Simulation summary

| compound | symmetry | case | method | remark | computed minimum direct band gap [eV] | experiment |
|---|---|---|---|---|---|---|
| ordered Ge0.75Si0.25 | P-4m2, no. 115 | - | PBEsol | - | 0.568 | - |
| SnGeSi2O8 | P2/m, no. 10 | - | r2SCAN | - | 2.833 | - |
| gallium aluminum phosphide (GaAl5P6) | Cm, no. 8 | -2.4% [010] uniaxial strain, lateral dimensions fixed | r2SCAN | - | 1.893 | - |
| aluminum nitride (AlN) | P6_3/mmc, no. 194 | - | HSE06@PBE | - | 3.839 | AlN (F-43m): smallest direct gap = 5.93 eV (film, spectroscopic ellipsometry) |
| Zr3Si3N8 | R-3m | - | HSE06@PBE | - | 2.905 | - |
| ordered In0.75Ga0.25N | Pm, no. 6 | (001)-plane biaxial strain: +1.5% | LDA | doubtful: the gap is so narrow that the bands may be crossed or inverted | 0.075 | - |
| Mo3WSe2Te6 | P3m1, no. 156 | - | HSE06@PBE | doubtful: the step to a band edge, which was taken from another method's bands, may not hold here | 1.285 | - |
| In2GeSiO7 | Cm | +1% biaxial strain in the (010) plane | HSE06@PBE | - | 4.223 | - |
| ScGa2BN4 | Cm, no. 8 | - | HSEsol | - | 3.287 | - |
| Ga2CS | P3m1, no. 156 | - | PBEsol | doubtful | 1.160 | - |
| Hf2Si2SO7 | Cm, no. 8 | +3.6% [100]/[010] shear strain | HSE06@PBE | - | 5.209 | - |
| SnMg4SiO8 | P3m1, no. 156 | - | HSE06@PBE | - | 4.738 | - |
| cubic cadmium selenide | F-43m, no. 216 | - | RPBE | - | 0.626 | band gap = 1.7 eV (sphalerite, 300 K, direct) |
| tungsten(VI) oxide (WO3) | Pm-3m, no. 221 | uniaxially strained by -2% along [001] | HSE06@PBE | - | 3.201 | unstrained WO3 (P21/c): smallest direct gap = 3.5 eV (direct optical gap, photoelectrochemical) |
| ruthenium iron carbide (RuFe3C4) | R3, no. 146 | +3.38% [11-20]/[1-100] shear strain | GW (G0W0@PBE) | - | 0.458 | - |
| Sr2AlTaO6 | P4/mmm | -0.75% biaxial strain in the (110) plane | r2SCAN | - | 1.940 | - |
| W2SSe2Te | Cm | +1.2% shear strain between [001] and [010] | HSE06@PBE | - | 1.639 | - |
| zinc-blende AlP | F-43m | - | HSE06@PBE | - | 4.165 | smallest direct gap = 3.62 eV (experimental value from Madelung's handbook) |
| barium zirconium lead oxide (Ba2ZrPbO6) | P4/mmm, no. 123 | - | HSE06@PBE | - | 1.844 | - |
| hexagonal cadmium telluride | - | +2.25% [0001]/[1-100] shear strain | PBE | - | 0.628 | CdTe (P63mc): band gap = 1.47 eV (film, UV-Vis absorption) |
| ordered Hf0.25Zr0.75S2 | P-4m2, no. 115 | - | revPBE | - | 0.919 | - |
| zinc blende boron phosphide | F-43m, no. 216 | - | LDA | - | 3.421 | BP (F-43m): smallest direct gap = 4.25 eV (film, photo- and electroreflectance) |
| RbGeBrI2 | Cm, no. 8 | uniaxially strained by +2.4% along [001] | PBE0 | - | 2.186 | - |
| calcium tin fluoride (CaSnF4) | P4/nmm, no. 129 | lattice parameters set to CaPbF4 values | LDA | - | 3.431 | - |
| ordered Zr0.5Hf0.5O2 | Cmmm, no. 65 | - | PBEsol | - | 3.614 | - |
| Sn4S7Se | R3m | +1.5% uniaxial strain along [1-100], other dimensions held | PBE0@PBE | - | 2.443 | - |
| Zn2Cd2S3Se | P3m1, no. 156 | uniaxially strained by +3.6% along [1-100] | PBE+D3 | - | 0.675 | - |
| boron nitride (BN) | P-6m2, no. 187 | +2.25% [1-100]/[0001] shear strain | HSE03 | - | 5.572 | BN (hexagonal layered, P63/mmc): smallest direct gap = 6.36 eV (film, 300 K, photocurrent excitation spectroscopy) |
| GaCuSeTe | Cc, no. 9 | - | PBE | doubtful: the gap is so narrow that the bands may be crossed or inverted | 0.097 | GaCuSeTe (I-42d): band gap = 1.4 eV (film, optical transmittance and reflectance) |
| Ba2TiSnO6 | P4/mmm | - | HSE06 | - | 3.424 | - |
| BeCd3S3Se | P3m1, no. 156 | - | HSE06 | - | 2.037 | - |
| barium mercury zinc oxide (Ba2HgZnO4) | P4/mmm, no. 123 | (001)-plane biaxial strain: +1% | HSEsol | - | 2.402 | - |